DFT results

formula  symmetry  method  atomic volume at room temperature with phonon contributions (PBEsol) [Å^3/atom]  experimental value
MgB2C2  Pnnm  PBEsol, at 300 K with vibrations  9.29  -
tetragonal lanthanum oxide fluoride  -  PBEsol, at 300 K with vibrations  15.96  volume 16.32 Å³/atom (diffraction)
CuBe  Pm-3m  PBEsol, at 300 K with vibrations  9.62  volume 9.82 Å³/atom (diffraction)
LaWO₃N  Ima2  PBEsol, at 300 K with vibrations  16.24  -